First-principles data

monoclinic Al$_{2}$CuPtAg$_{2}$ (space group C2) | r²SCAN (remark: doubtful: the cells may differ in a second way, such as a distortion that only some of them made, so their differences needn't come from the stated change) | volume: 15 Å³/atom
trigonal TiHfSe$_{2}$Te$_{2}$ (space group P$\bar{3}$m1), +1.5% uniaxial strain parallel to [11$\bar{2}$0] | r²SCAN+rVV10 | volume: 26 Å³/atom
tetragonal AuPd$_{3}$ (space group I4/mmm) | optB88-vdW | volume: 16 Å³/atom
BaSbO3 (space group R3) | MACE-MPA-0 (machine-learned potential) | volume: 18 Å³/atom
monoclinic SnF$_{2}$Cl$_{2}$ (space group P2/c), under 4.5 GPa pressure | r²SCAN+rVV10 | volume: 18 Å³/atom
tetragonal Sc$_{2}$Sr$_{3}$O$_{5}$S (space group P4/mmm), (001) biaxial strain, ε = +1.5% | AM05 | volume: 16 Å³/atom
rhombohedral ZnHgSeTe (space group R3m) | SevenNet-l3i5+D3(BJ) (machine-learned potential) | volume: 29 Å³/atom
orthorhombic Ca$_{3}$SiO (space group Imma), -2.4% uniaxial strain parallel to [010] | r²SCAN+D4 | volume: 20 Å³/atom; vs measured: unstrained Ca3SiO (Pnma): volume 20.98 Å³/atom (diffraction)
2H-ZnSe, under 4 GPa pressure | GGA-PBEsol | volume: 21 Å³/atom; vs measured: ZnSe (P63mc) at ambient pressure: volume 22.39 Å³/atom (diffraction)
tetragonal GaAuTe$_{2}$ (space group I$\bar{4}$2d) | HISS | volume: 29 Å³/atom
rhombohedral Zn$_{4}$S$_{3}$Te (space group R3m) | r²SCAN | volume: 22 Å³/atom
tetragonal Mg$_{3}$BN$_{3}$ (space group P4/mmm) | PET-OMat-S (machine-learned potential) | volume: 11 Å³/atom; vs measured: Mg3BN3 (P63/mmc): volume 12.46 Å³/atom (diffraction)